compound, space group, system, theory, remark, electron affinity [eV], expt.
Zn4Se2TeS, I-42m, "(100) surface plane, 11.4 Å thick film", HSE06@PBE, -, 3.70, -
InSc2N3, Immm, "(010) surface plane, 9.1 Å thick film", DFT-LDA, -, 3.32, -
hieratite (K2SiF6), -, "(110) surface plane, 11.7 Å thick film", HSE06@PBE, -, 1.27, -
zincite (ZnO), -, "(10-10) surface plane, 8.4 Å thick film", PW91, -, 4.72, "electron affinity 4.6 eV (single crystal, (10-10) face, sputtered and annealed, extrapolated to time zero after annealing, ARUPS)"
Au4N3F3, C2, "(100) surface plane, 17.9 Å thick film", DFT (PBE), -, 5.83, -
ZnSb2O6, P42/mnm, "(001) surface plane, 14.0 Å thick film", PBE+D3(BJ), -, 6.22, -
InGa5Te6, Cm, "two-dimensional structure, 2L", HSE06@PBE, -, 3.38, -
WSTe, -, two-dimensional structure, DFT (r2SCAN), doubtful, 3.13, -
Ga2AlAs3, Imm2, "(100) surface plane, 4.0 Å thick film", PBE+D3(BJ), -, 3.52, -
ordered GaTe0.5Se0.5, R3m, "two-dimensional structure, 1 monolayer", HSE06@PBE, doubtful, 3.50, -
HfTiO4, P-421m, "(001) surface, 18.5 Å film", DFT (PBE), -, 2.61, -
InScO3, C2/m, "(001) surface plane, 13.1 Å thick film", DFT (PBE), -, 3.94, -
HfGeO4, Cmmm, "(100) surface plane, 6.5 Å thick film", DFT (PBE), -, 6.43, -
ScGaAlN3, P3m1, "(11-20) surface plane, 6.1 Å thick film", DFT (PBEsol), -, 3.61, -
CdF2, -, "(111) film, about 10 Å thick, with Br for the outermost F", DFT (r2SCAN), -, 4.85, -
zinc-blende ZnS, -, "(110) surface plane, 11.4 Å thick film", DFT (PBEsol), -, 3.70, "electron affinity 3.8 eV ((110) face, photoemission ionisation energy minus band gap)"
Ga2AlAsSb2, Imm2, "(100) surface, 8.6 Å film", DFT (PBE), -, 4.17, -
ordered InSe0.5S0.5, R3m, "two-dimensional structure, 4L", DFT-LDA, doubtful, 4.74, -
SnS, Pnma, "(110) surface, 3.8 Å film", DFT (PBEsol), -, 4.29, "SnS (Pnma): electron affinity 3.65 eV (single crystal, 300 K, XPS and IPES)"
ordered HfS0.5Se1.5, Pm, "two-dimensional structure, 1 monolayer", PBE0@PBE, -, 4.34, -
anticotunnite Na2S, -, "(010) surface plane, 8.6 Å thick film", DFT-LDA, -, 2.48, -
In4AlSb5, Imm2, "(100) surface, 6.9 Å film", DFT (PBE), -, 4.32, -
Sc2GaN3, P-3m1, "(10-10) surface, 5.5 Å film", DFT (PBE), -, 3.33, -
In3PAsSb, -, "(100) film, about 9 Å thick ({100} on the underlying tetragonal axes)", DFT (PBEsol), -, 4.20, -